Computed values

Within MACE-MPA-0 (machine-learned potential), Ba₂CuO₃ [Immm, #71] is found to have a formation enthalpy of -2.07 eV per atom. SiF₄ (tetrafluorosilane) [I4̄3m, #217] (P = 6 GPa) was studied in PBEsol+D3(BJ) (remark: without LO-TO splitting), where its highest optical phonon frequency at Γ equals 966 1/cm. Within MS1, rutile germanium oxide is found to have a cell volume per atom of 9.4 Å3/atom. In the lab, GeO2 (P42/mnm) shows a volume of 9.23 Å³/atom (diffraction). Within optB86b-vdW, Ti₂Co₃NiAl₆ [I4mm, #107] is found to have an electronic density of states near the Fermi level (within about 0.4 eV) of 0.644 states/eV per atom. Within GGA-PBEsol, RbPbTlBr₆ [P312, #149] (+0.75% isotropic strain within the (112̄0) plane) (remark: without LO-TO splitting) is found to have a highest optical phonon frequency at Γ of 145 1/cm. BaMgOS [P6₃mc, #186] was studied in PBEsol+U, where its Debye temperature ΘD from the average sound velocity equals 296.9 K. Ti₂PtS₄Se₂ [P3m1, #156] (using the Hf₂PtS₄Se₂ cell parameters) was studied in LDA (remark: doubtful: the gap is so narrow that the bands may be crossed or inverted), where its calculated direct band gap equals 0.105 eV. Within GGA-PBEsol, SrRu₂GaAs [I4mm, #107] (remark: doubtful: it relaxed to a cell whose proportions differ from the given one's by over 8%) is found to have a calculated energy gap of 0.00 eV. Ga₆Se₅S [P3m1, #156] (+2.4% axial strain along [11̄00] at fixed cross-section) was studied in M11, where its calculated direct band gap equals 5.925 eV. Within r²SCAN, GaAlNAs [P3m1, #156] (P = 6 GPa) is found to have a cell volume per atom of 15.7 Å3/atom. TaNiP [P6₃/mmc, #194] (using the HfNiP cell parameters) was studied in LDA, where its calculated energy gap equals 0.00 eV. MgHg₂ZnTe₄ [P4̄m2, #115] was studied in LDA, where its calculated direct band gap equals 0.320 eV. ScHf₅ [P6̄2m, #189] was studied in GGA-PBEsol, where its formation enthalpy equals -0.02 eV per atom. Ta₂Al₃Pb [Fmmm, #69] was studied in HSE06, where its Debye temperature ΘD from the average sound velocity equals 289.5 K. LiCdSeI [R3m, #160] (using the LiHgSeI cell parameters) was studied in GW (G0W0@PBE), where its calculated energy gap equals 2.39 eV. RaMgSbH [P3m1] was studied in mTASK (remark: doubtful), where its directionally averaged hole effective mass (harmonic mean) equals 0.485 m₀.